Computed values

We ran r²SCAN on GaAl2B3P6 in P3m1 and found that its E_f is -0.28 eV atom⁻¹.
We ran GGA-PBE on Al5AsSb4 in Imm2 and found that its CBM effective mass is 0.11 m0.
When ordered Mg0.5Zn0.5O in Cmmm (+1.6% biaxial strain in the (001) plane, other dimensions held) is calculated with GGA-PBE (remark: without LO-TO splitting), the highest optical phonon frequency at Γ is 555 cm⁻¹.
We ran r²SCAN on ordered NiGe0.125Si0.875 in Cm (-0.8% biaxial strain in the (001) plane) and found that its mean atomic volume is 12.0 Å3/atom.
We ran GGA-PBE on Au2SrSnO4 in P-3m1 and found that its volumetric mass density is 7.642 g/cc, its mean nearest-neighbour (NN) spacing is 2.081 Å, its unit cell dimension a is 3.675 Å, its c is 12.34 Å and its ⟨d⟩ from the Sr site to its 6 NNs is 2.470 Å.
When MnF2 (P42/mnm) is measured, the volume is 13.11 Å³/atom (diffraction). We ran GGA-PBE on rutile MnF2 in P4_2/mnm and found that its mean atomic volume is 13.5 Å3/atom.
When a 2D slab of HfSeTe (on the lattice of WSeTe) is calculated with GGA-PBEsol, the mean nearest-neighbour (NN) spacing is 2.689 Å, the out-of-plane distance between the outermost atoms is 3.837 Å and the ⟨d⟩ from the Hf site to its 6 NNs is 2.742 Å.
Experimentally, AlN (P63mc) has a volume of 10.43 Å³/atom (diffraction). When B1 AlN is calculated with DFT-LDA, the mean atomic volume is 8.1 Å3/atom.
We ran rev-vdW-DF2 on Zn2PBr in P3m1 and found that its mean atomic volume is 24.0 Å3/atom.
When HfSn3O8 in C2/m (+2.4% biaxial strain in the (001) plane) is calculated with HSE06@PBE, the computed band gap is 3.47 eV.
Experiment gives CaAl2 (Fd-3m) a volume of 21.49 Å³/atom (diffraction). We ran r²SCAN on C15 CaAl2 and found that its mean atomic volume is 21.2 Å3/atom.
We ran rev-vdW-DF2 on h-BN (+5.4% shear strain between [1-100] and [11-20]) and found that its CBM effective mass is 0.53 m0.
Experiment gives Hf0.5Ti0.5O2 (orthorhombic, Pbcn) an optical gap of 3.42 eV (nanostructure, nanocrystalline sputtered film, allowed indirect transition, optical transmission). We ran B3LYP on ordered Hf0.5Ti0.5O2 in C2 (+2% biaxial strain in the (001) plane) and found that its computed band gap is 4.45 eV.
Measurements on GeO2 (P42/mnm) find an electronic permittivity of 4.1 (in the basal plane). Measurements on GeO2 (hexagonal, P3121) find a size of the birefringence of 0.04. Measurements on GeO2 (quartz, P3121) find a refractive index of 1.735. We ran GGA-PBEsol on alpha-cristobalite GeO2 in P41212 and found that its lowest zone-centre optic mode frequency (negative when imaginary) is 71.32 cm⁻¹, its average high-frequency dielectric constant is 2.960, its static refractive index n(0) averaged over directions is 1.720 and its birefringence Δn (ne − no) is -0.008.
We ran GGA-PBEsol on BiAlO3 in P6_3/mmc (on the lattice of InAlO3) (remark: without LO-TO splitting) and found that its highest optical phonon frequency at Γ is 962 cm⁻¹.
When YAl3N4 in P3m1 is calculated with PBE0@PBE, the computed band gap is 4.15 eV.
When HfSe2 in P21/c (-1% biaxial strain in the (100) plane) is calculated with r²SCAN, the lowest zone-centre optic mode frequency (negative when imaginary) is 53.56 cm⁻¹.
Measurements on unstrained CdCl2 (phase not stated) find a band gap of 6.7 eV (35 K, approximate, onset of interband transition above exciton peak, reflectance). When CdCl2 in Pnnm (on the lattice of CaCl2) is calculated with GGA-PBEsol, the computed band gap is 2.03 eV.
We ran optB86b-vdW on InGaAl2N4 in P3m1 (+2% biaxial strain in the (11-20) plane) and found that its direction-averaged hole mass mh (harmonic mean) is 0.693 m0.
We ran PET-OMat-S (machine-learned potential) on Co6PtNi in P-6m2 (+2% uniaxial strain along [11-20]) and found that its mean atomic volume is 11.6 Å3/atom.
When B2 RuSi is calculated with SevenNet-l3i5 (machine-learned potential), the mean atomic volume is 12.7 Å3/atom.
We ran GGA-PBE on Nb4C2PS in P-6m2 (+2.4% biaxial strain in the (0001) plane) and found that its mean atomic volume is 14.1 Å3/atom.
We ran PBE+D3(BJ) on BeBrCl in Pbam (-3% uniaxial strain along [001], other dimensions held) (remark: without LO-TO splitting) and found that its highest optical phonon frequency at Γ is 667 cm⁻¹.
When HfSSe in C2/m (at 3 GPa) is calculated with PET-MAD-S 1.6+D3(BJ) (machine-learned potential), the mean atomic volume is 22.1 Å3/atom.
When Cr5Te8 in C2/m (+2% biaxial strain in the (001) plane) is calculated with DFT-LDA, the unit cell dimension a is 11.43 Å, the cell length b is 7.873 Å, the c is 8.682 Å, the volumetric mass density is 7.173 g/cc, the mean nearest-neighbour (NN) spacing is 2.642 Å and the shortest center-to-vertex distance in the Cr coordination polyhedron is 2.628 Å.
We ran vdW-DF-cx on Au2BiScO4 in P-3m1 and found that its CBM effective mass is 0.51 m0.
When Cu3Ge in P-6m2 (+1.5% biaxial strain in the (0001) plane) is calculated with GGA-PBE, the mean atomic volume is 13.8 Å3/atom.
Experimentally, unstrained Nb2O5 (phase not stated) has a band gap of 3.48 eV. When Nb2O5 in Cmmm (+1.6% uniaxial strain along [100]) is calculated with HSE06@PBE, the computed band gap is 3.35 eV.
When In3AlP2As2 in Pmm2 (-1.5% biaxial strain in the (001) plane) is calculated with GGA-PBE, the computed band gap is 0.39 eV.
We ran AM05 on CsRbPtI6 in F-43m (-2.4% biaxial strain in the (111) plane, other dimensions held) (remark: doubtful: the gap is so narrow that the bands may be inverted) and found that its direction-averaged hole mass mh (harmonic mean) is 0.797 m0.
We ran r2SCAN+D3(BJ) on 2H-NbS2 in P6_3/mmc and found that its N(E) within ~0.2 eV of EF is 0.892 states/eV per atom, its Hill-averaged shear modulus GH is 24.92 GPa, its Hill Young's modulus EH is 64.72 GPa, its elastic constant C11 is 183.1 GPa, its elastic constant C12 is 71.58 GPa and its elastic constant C13 is 9.10 GPa.
We ran GGA-PBE on InGa6Sb7 in R3m (-1% uniaxial strain along [11-20]) and found that its total energy per atom referenced to zero strain is 0.656 meV per atom and its stress along the uniaxial loading direction (positive for tension) is -0.665 GPa.